crystal & space group & system & theory & result \\
\hline
Nd8Cr7RuO24 & P-1 & (02-3) surface & r2SCAN+U & surface energy 1.58 J/m² \\
chalcopyrite AgInS2 & I-42d & (101) surface & r2SCAN+rVV10 & surface energy 0.55 J/m² \\
Ta$_{3}$Al$_{2}$N & P4$_{1}$32 & - & r2SCAN & ΔH$_{f}$ -0.72 eV per atom \\
Sr2BN2F & Pnma & - & an estimate of Ce³⁺'s light (PBEsol ΔSCF and a learned potential's force constants) & estimated Ce³⁺ Stokes shift 0.53 eV; estimated FWHM of each of the two Ce³⁺ emission bands at 300 K 295 meV \\